Ruddlesden-Popper PbBa2O4 [No. 139] / PBE / volume 18.3 Å³/atom [measured: volume 17.53 Å³/atom (diffraction)]
OsTiP [No. 189] / r2SCAN / volume 13.9 Å³/atom
CuAl [No. 221] / EAM (force field) / volume 14.0 Å³/atom [measured: CuAl (C2/m): volume 14.03 Å³/atom (diffraction)]
MoBC [No. 187] / PBEsol / volume 8.4 Å³/atom
Sn3C2Ge [No. 156] / PET-MAD-S 1.6 (machine-learned potential) / volume 19.6 Å³/atom
SnZnMgGeO6 [No. 146], pressurized to 2 GPa / PBEsol / volume 10.5 Å³/atom
MgAl2HfO6 [P4/mmm] / MACE-MPA-0+D3(BJ) (machine-learned potential) / volume 9.5 Å³/atom
SnGeO4 [Cmmm], +0.75% biaxial strain in the (001) plane / MACE-MPA-0 (machine-learned potential) / volume 11.2 Å³/atom
γ-HMnO2 [No. 14], pressurized to 4 GPa / MACE-MPA-0 (machine-learned potential) / volume 8.6 Å³/atom [measured: HMnO2 (P21/c) at ambient pressure: volume 8.45 Å³/atom (diffraction)]
Ge9Si7 [No. 8] / r2SCAN / volume 21.5 Å³/atom
19H-SiC [No. 156], (0001) plane strained biaxially by +1.5% / r2SCAN / volume 10.6 Å³/atom [measured: unstrained SiC (P3m1): volume 10.34 Å³/atom (diffraction)]
PtNiSi2 [Pmn21] / SevenNet-l3i5 (machine-learned potential) / volume 13.8 Å³/atom
ZrAl2CaO6 [No. 123] / PBEsol / volume 9.7 Å³/atom
Nb3Mo3C4 [P4mm], at 7.5 GPa / PET-OMAD-S (machine-learned potential) / volume 11.7 Å³/atom
PbBiSbTe4 [I-4m2], at 3 GPa / PET-OMat-S (machine-learned potential) / volume 34.0 Å³/atom
Al6WTa [No. 123] / PBEsol / volume 15.2 Å³/atom
YScN2 [C2/m] / PBEsol / volume 12.8 Å³/atom
L12 CoNi3 [Pm-3m] / SevenNet-l3i5 (machine-learned potential) / volume 10.8 Å³/atom
Ni4PdCoFe2 [No. 12], under uniaxial strain of +1.5% in the [010] direction / MACE-MPA-0 (machine-learned potential) / volume 11.9 Å³/atom
Ge3C [No. 156] / PBE / volume 19.3 Å³/atom
MgO, pressurized to 3 GPa / PET-OMat-S (machine-learned potential) / volume 9.5 Å³/atom [measured: MgO (Fm-3m) at ambient pressure: volume 9.35 Å³/atom (300 K, diffraction)]
LaTeCl [No. 129], under uniaxial strain of -2.4% in the [110] direction / PBEsol / volume 27.0 Å³/atom
NaBiSn2O6 [P4mm], at 1.5 GPa / r2SCAN / volume 13.4 Å³/atom
MoW3C4 [No. 38], under uniaxial strain of +0.75% in the [100] direction / MACE-MPA-0 (machine-learned potential) / volume 10.3 Å³/atom